According to DFT (r2SCAN), LiNbNCl [P-6m2] has a calculated E_gap of 0.0 eV.
According to DFT-PBEsol, fcc Pt has a cell volume per atom of 15 Å^3/atom. As measured, it has a volume of 15.08 Å³/atom (diffraction).
At the GLLB-SC level, Al2PCl [P-6m2, No. 187] shows a calculated E_gap of 1.7 eV.
According to DFT (r2SCAN), CdLi2SiS4 [I-4, No. 82] has a bulk elastic modulus of 44 GPa.
According to SevenNet-0 (machine-learned potential), CuMo [R-3m, No. 166] has a formation energy from the elements of 0.2 eV/atom.
At the SCAN level, Mn2Sb2O5 [P-3m1, No. 164] shows a largest on-site spin moment of 4.513 Bohr magnetons.
At the DFT-PBE level, Fe2Co2PtNi [Amm2] shows an electronic DOS in a window of about ±0.4 eV centered on the Fermi energy of 0.958 states/eV per atom, a spin polarization near the Fermi level of -59.14 % and a largest on-site spin moment of 2.792 Bohr magnetons.
At the DFT-PBEsol level, AlGaIn2O6 [R3, No. 146] (uniaxial strain ∥ [1-100]: -2.25%) shows a ⟨ε⊥⟩ of 0.754 %.
According to DFT-PBEsol, BiAu2 [P6_3/mmc, No. 194] (at 0.5 gigapascals) has a cell volume per atom of 21 Å^3/atom. As measured, BiAu2 (Fd-3m) at ambient pressure has a volume of 20.87 Å³/atom (diffraction).
According to rev-vdW-DF2, CrWSe4 [P-6m2, No. 187] (shear strain of +1.5% between the [1-100] and [0001] directions) has an average nearest-neighbor distance ⟨dNN⟩ of 2.488 Å, a smallest first-neighbour distance of chromium of 2.438 Å and a longest Cr bond length in the first coordination shell of 2.441 Å.
According to DFT-PBEsol, Ag10YK [P6/mmm, No. 191] has a formation energy from the elements of 0.0 eV/atom.
According to DFT (LDA), D019 Ti3In [P63/mmc] (remark: doubtful) has an electronic DOS in a window of about ±0.2 eV centered on the Fermi energy of 0.838 states/eV per atom.
At the SevenNet-l3i5 (machine-learned potential) level, Nb3Hf5C8 [P4mm, No. 99] shows a bulk elastic modulus of 260 GPa.
According to DFT-PBE, TlCu2Te2 [I4/mmm, No. 139] (at 2 gigapascals) has a cell volume per atom of 24 Å^3/atom.
According to DFT-PBE, In2GeHfO7 [Cm] (+3% biaxial strain in the (001) plane) (remark: doubtful) has a directionally averaged hole effective mass (harmonic mean) of 2.191 m_0.
According to DFT (LDA), V3TiO8 [P2/m, No. 10] (+1% equibiaxial strain in (001)) has a net magnetic moment μ of 0.2 μB per atom.
At the CHGNet 0.3.0 (machine-learned potential) level, Co2MgO3 [P3m1, No. 156] (remark: not the ground state) shows a polycrystalline shear modulus in the Voigt-Reuss-Hill approximation of 21.68 GPa, a Young's modulus E in the Hill approximation of 60.53 GPa, an elastic stiffness c11 of 137.6 GPa, an elastic stiffness c12 of 83.10 GPa, an elastic stiffness c13 of 69.96 GPa and an elastic stiffness c33 of 150.1 GPa.
At the HSE06@PBE level, Li2SbNbO6 [R-3, No. 148] (uniaxially strained by +1.5% along [0001], zero transverse strain) shows a calculated Eg^dir of 5.122 eV.
At the DFT-PBEsol level, Al2BaB2O7 [R32, No. 155] shows a cell volume per atom of 15 Å^3/atom.
According to PET-OMat-S+D3(BJ) (machine-learned potential), Ga4P2AsSb [Pm] has a lowest zone-center optical phonon frequency (negative if imaginary) of 37.18 1/cm.
According to SevenNet-0 (machine-learned potential), Cd2SSe [P4/mmm, No. 123] has a cell volume per atom of 22 Å^3/atom.
At the PBE0@PBE level, InGa3O6 [R3] (-2.4% biaxial strain in the (0001) plane) shows a calculated E_gap of 4.8 eV. In experiments on (In0.25Ga0.75)2O3 (alloy), the band gap is 4.55 eV (PLD film).
According to DFT-PBEsol, CrMo2Hf3N6 [P3m1, No. 156] (uniaxial strain ∥ [11-20]: -2%) (remark: not the ground state) has a unit-cell edge length a of 2.947 Å, a c of 16.82 Å, a ρ of 11.46 g/cm3, an average nearest-neighbor distance ⟨dNN⟩ of 2.173 Å, a smallest first-neighbour distance of hafnium of 2.226 Å and a longest Hf bond length in the first coordination shell of 2.269 Å.
According to SCAN, SiGe9 [Imm2, No. 44] (remark: doubtful) has an electron effective mass of 0.12 m_0.